Computed values

When orthorhombic Na₂GeS₃ (Cmc2₁, #36) is calculated with MACE-MPA-0+D3(BJ) (machine-learned potential) (remark: without LO-TO splitting), the highest-frequency Γ mode without LO–TO splitting is 400 cm^-1.
When tetragonal RuCoAl₂ (P4/mmm, #123) is calculated with DFT (PBEsol), the V/N is 12 A^3/atom.
We ran DFT (PBE) on hexagonal ordered PdSe₀.₅Te₀.₅ (P6̄m2, #187) and found that its bulk modulus is 104 GPa.
We ran HSEsol on GaAlN2 (P3m1) and found that its computed energy band gap is 4.0 eV.
We ran DFT (PBEsol) on orthorhombic Ga₄Al₂P₅As (Pmm2, #25) and found that its ε(0) is 12.
When hexagonal Co₂IrNiAs₂ (P6̄2m, #189) (ε_biax = -1% in the (0001) plane) is calculated with DFT (PBE), the net magnetization is 0.2 μB per atom.
In the lab, unstrained Li3N (hexagonal alpha-Li3N, P6/mmm) shows a band gap of 2.18 eV (single crystal, optical measurement). When Li3N (P6/mmm) (-0.5% biaxial strain in the (0001) plane) is calculated with HSE06@PBE, the computed energy band gap is 2.1 eV.
When rhombohedral Hf₄C₃N (R3̄m, #166) is calculated with SCAN (remark: doubtful: it includes the strain energy of another functional's geometry), the formation energy per atom is -1.4 eV per atom.
We ran rev-vdW-DF2 on monoclinic SbB₅N₆ (Cm, #8) (fixed AlB₅N₆ cell) and found that its average nearest-neighbor distance is 1.499 Å and its Sb-site bond length averaged over the 3 nearest neighbours is 1.974 Å.
We ran GFN1-xTB (tight binding) on cubic ordered Si₀.₅Sn₀.₅ (Fm3̄m, #225) (ε_biax = +1.5% in the (001) plane) and found that its V/N is 20 A^3/atom.
When monoclinic Ge₁₃C₃ (Cm, #8) is calculated with DFT (PBE) (remark: doubtful: it includes the strain energy of another functional's geometry), the formation energy per atom is 0.4 eV per atom.
We ran DFT (PBEsol) on hexagonal Ru₇B₃ (P6₃mc, #186) (ε_biax = +1% in the (101̄0) plane) and found that its D(E) averaged from about 0.4 eV below to about 0.4 eV above EF is 0.879 states/eV per atom, its strain energy is 3.354 meV/atom and its average in-plane stress (tensile positive) is 4.873 GPa.